Simulation summary

formula	space group	system	functional	remark	result	expt.
rhombohedral Sc5Al2N7	R-3m	-	HISS	-	calculated bandgap 1.90 eV	-
PdPtAgGa	I4/mmm	+2% biaxial strain in the (001) plane, other dimensions held	r2SCAN meta-GGA	without LO-TO splitting	highest optical phonon frequency at Γ 208 cm⁻¹	-
monoclinic MnFe5	P2/m	-	PBEsol+DMFT	-	largest lasting magnetic moment of any d shell in the paramagnetic regime 1.976 Bohr magnetons; largest unscreened (instantaneous) d-shell local moment 2.693 Bohr magnetons	-
tetragonal ZrCuAl2	P4/mmm	-	DFT-LDA	-	lowest zone-center optical phonon frequency (negative if imaginary) 112.8 cm⁻¹	-
orthorhombic Hf3NbC4	Cmmm	-	DFT (PBEsol)	-	Debye temperature ΘD from the average sound velocity 600.8 K	-
orthorhombic LuTaN2O	Fmm2	-	DFT-LDA	-	calculated minimum direct band gap 1.497 eV	-
hexagonal AgNi2In	P63/mmc	-	DFT (PBEsol)	-	isotropic shear modulus μ (Hill approximation) 33.26 GPa; isotropic Young's modulus in the Voigt–Reuss–Hill (VRH) scheme 92.41 GPa; stiffness matrix element C11 190.2 GPa; stiffness matrix element C12 140.5 GPa; stiffness matrix element C13 87.43 GPa; stiffness matrix element C33 238.3 GPa	-
HgZnTe2	I-42d	at 1.5 GPa	HISS	-	lowest zone-center optical phonon frequency (negative if imaginary) 32.19 cm⁻¹	-
hexagonal aluminum diboride (AlB2)	P6/mmm	uniaxial [11-20] strain of +1.2%	MACE-MPA-0 (machine-learned potential)	without LO-TO splitting	highest optical phonon frequency at Γ 636 cm⁻¹	unstrained AlB2 (hexagonal AlB2-type, P6/mmm): highest zone-centre phonon 980 cm⁻¹ (Raman scattering)
CsClF6	R-3m	+2% uniaxial strain along [11-20], other dimensions held	DFT (PBEsol)	-	lowest zone-center optical phonon frequency (negative if imaginary) 31.00 cm⁻¹; average electronic part of the relative permittivity 2.297; polarization-averaged long-wavelength refractive index 1.516	-
orthorhombic VWO5	Amm2	lattice parameters set to RuWO5 values	DFT (PBEsol)	-	N(E) within ~0.2 eV of EF 0.417 states/eV per atom; spin polarisation in the vicinity of the Fermi level 81.38 %; largest local magnetic moment (spin contribution) 0.671 Bohr magnetons	-
monoclinic BiRhI6	C2	uniaxial [100] strain of -1.5%	SevenNet-l3i5+D3(BJ) (machine-learned potential)	-	average volume per atom 37.0 A^3/atom	-
orthorhombic WTi3C4	Pmm2	-	MACE-MPA-0 (machine-learned potential)	-	formation enthalpy -0.28 eV per atom	-
rhombohedral Ta2MoN3	R32	uniaxial [0001] strain of +1%	rev-vdW-DF2	-	calculated bandgap 0.00 eV	-
triclinic AuSeCl	P-1	-	optPBE-vdW	-	average volume per atom 28.3 A^3/atom	-
tetragonal MgZn2WN4	I-42m	-	PET-MAD-S 1.6 (machine-learned potential)	without LO-TO splitting	highest optical phonon frequency at Γ 843 cm⁻¹	-
tetragonal BaPbSe2	P4/mmm	-	AFQMC	-	cohesive energy of the solid 4.069 eV per atom	-
rhombohedral LiThNSe	R-3m	shear strain of +6.75% between the [11-20] and [1-100] directions	HSE06 hybrid DFT	-	mean nearest-neighbour distance 2.406 Å; shortest Se nearest-neighbour distance 2.474 Å; distance from Se to its farthest first-shell neighbor 2.608 Å	-
Ca4Al3CoO10	C2	-	r2SCAN meta-GGA	-	largest local magnetic moment (spin contribution) 1.738 Bohr magnetons; formation energy referenced to the Ima2 phases of Ca2Al2O5 and Ca2Co2O5 8.578 meV atom⁻¹	-
tetragonal WFe2Ni	I4/mmm	-	DFT (PBEsol)	-	stiffness matrix element C12 231.6 GPa; stiffness matrix element C13 212.5 GPa; stiffness matrix element C33 330.6 GPa; stiffness matrix element C44 157.3 GPa; largest local magnetic moment (spin contribution) 1.464 Bohr magnetons; Poisson's ratio (Voigt–Reuss–Hill average) 0.306	-
FeIr7	Fm-3m	at 20 GPa	r²SCAN+SOC	not the ground state; doubtful	N(E) within ~0.2 eV of EF 0.763 states/eV per atom	-
tetragonal BaMg4Ga2Si	P4/mmm	-	r2SCAN meta-GGA	-	ρ 3.489 g/cm3; mean nearest-neighbour distance 2.811 Å; lattice parameter a 4.609 Å; c-axis lattice parameter 9.008 Å; average nearest-neighbor distance at the 5-coordinate Ga site 2.776 Å	-
trigonal Mg3Cd2HgSe6	P3m1	lattice parameters set to Mg3Cd2HgS6 values	r²SCAN+SOC	-	calculated bandgap 1.27 eV	-
hexagonal LaFBr2	P63/mmc	uniaxial [11-20] strain of -0.75%	PBEsol+D3(BJ)	doubtful: it relaxed to a cell whose proportions differ from the given one's by over 8%	strain energy 0.341 meV atom⁻¹; uniaxial stress (+ tensile, − compressive) -0.602 GPa	-